Calculated properties

| crystal | symmetry | system | theory | remark | result | measured |
|---|---|---|---|---|---|---|
| As4 Cu1 La2 Ni3 | P-4m2 | Li_Cu, sublattice concentration 1/4 | r2SCAN | - | a 4.277 Å; length of lattice vector c 9.484 Å; ⟨d⟩ from the doped site to its 4 NNs 2.506 Å; relative change in volume per atom 0.269 % | - |
| Nb2 S1 | C2/m | - | SG4 | - | DOS within ~0.4 eV of EF 0.591 states/eV per atom | - |
| Ag2 Sn1 | P-62m | v_Ag (q = 0) (13-fold site), Sn-rich case, periodic cell with 27 atoms | SevenNet-0 (machine-learned potential) | - | E_form -0.15 eV | - |
| HfSi2 (hafnium disilicide) | - | film, in (0001) orientation,, t ≈ 11 Å, outermost Hf atoms replaced with V | HSEsol | - | calculated band gap 0.00 eV | - |
| hexagonal Ga2S3 | P61 | - | mBEEF | doubtful: it includes the strain energy of another functional's geometry | E_form -0.77 eV/atom | Ga2S3 (Cc): formation enthalpy = -122.8 kcal/mol (298 K) |
| SrMg4Zn | Pmma | Ag substituting for Mg (next to 6 Mg, 4 Sr and 2 Zn), 1 in 16 | r2SCAN | - | energy of substitution 0.01 eV | - |
| Ta3InB2 | P63/mmc | - | r2SCAN | - | DOS within ~0.4 eV of EF 0.275 states/eV per atom | - |
| Fe5 Mn3 Nb8 | Pm-3m | - | PBEsol | - | mean atomic volume 13.9 Å3/atom | - |
| Ag2 Hg1 Se2 Sn1 Te2 | Fmm2 | - | OFR2 | - | DOS within ~0.4 eV of EF 0.156 states/eV per atom | - |
| Br4 Cs2 I2 Sn1 | I4/mmm | (100) face, film thickness 4.0 Å | HISS | - | electron affinity (EA) 4.29 eV | - |
| TaAs (tantalum monoarsenide) | I41md | Si_As, sublattice concentration 1/18 | SCAN+rVV10 | doubtful: it includes the strain energy of another functional's geometry | energy of substitution 0.67 eV | - |
| Fe2 O1 S2 Sr1 | Pmmn | - | rev-vdW-DF2 | not the ground state | DOS within ~0.4 eV of EF 0.662 states/eV per atom; degree of spin polarisation around EF -26.99 %; max. atomic spin moment ms 3.294 μ_B | ordered moment = 3.31 μB (for Fe, 10 K, neutron powder diffraction) |
| Mo3 Ti2 | C2/m | (100) face, film thickness 19.0 Å | PBEsol | - | surface energy γ 2.47 J/m² | - |
| Ag1 Ca3 Mg2 | C2/m | - | r2SCAN+rVV10 | - | DOS within ~0.4 eV of EF 0.735 states/eV per atom | - |
| ordered BeZn2Se0.5Te2.5 | Cm | v_Be (q = 0) (next to 4 Te), 36-atom supercell, referenced to the pure elements | r2SCAN | - | E_form 2.15 eV | - |
| TaW4MoN6 | P3m1 | - | HSE06 | - | DOS within ~0.4 eV of EF 0.546 states/eV per atom | - |
| Co1 Ni3 | P-6m2 | (11-20) face, film thickness 6.1 Å | PBEsol | - | surface energy γ 2.81 J/m² | - |
| La2ReO5 | I4/m | (101) surface, 9.9 Å film | vdW-DF2 | - | calculated band gap 0.00 eV | - |
| Ag6Ga4Al2Se5S7 | P1 | - | r2SCAN | - | mean atomic volume 22.7 Å3/atom | - |
| B1 Cr1 W1 | Pnma | Cr_W (q = 0), 24-atom supercell, referenced to the pure elements | HSE06 | doubtful: it includes the strain energy of another functional's geometry | E_form 1.60 eV | - |
| Al4 In1 La2 Zn3 | P-4m2 | In_La (q = 0), 30-atom supercell, referenced to the pure elements | LDA | doubtful: it includes the strain energy of another functional's geometry | E_form 3.43 eV | - |
| Ca6 Ga1 Zn1 | I4/mmm | - | PBEsol | - | C33 36.49 GPa; C44 19.98 GPa; ν (Hill average) 0.221; polycrystalline longitudinal sound velocity 4.431 km s⁻¹; polycrystalline transverse sound velocity 2.651 km s⁻¹; Debye temperature from elastic constants 275.8 K | - |
| Cs1 Ir1 O4 Rb2 | I-4m2 | S_O, sublattice concentration 1/16 | GW (G₀W₀@r2SCAN) | - | calculated largest spacing between adjacent energy levels near the Fermi level 2.021 eV; calculated HOMO-LUMO energy gap ΔEHL 2.021 eV | - |
| ordered Sc2CS0.5Se0.5 | P-6m2 | (11-20) face, film thickness 6.9 Å | r2SCAN | - | electron affinity (EA) 3.13 eV | - |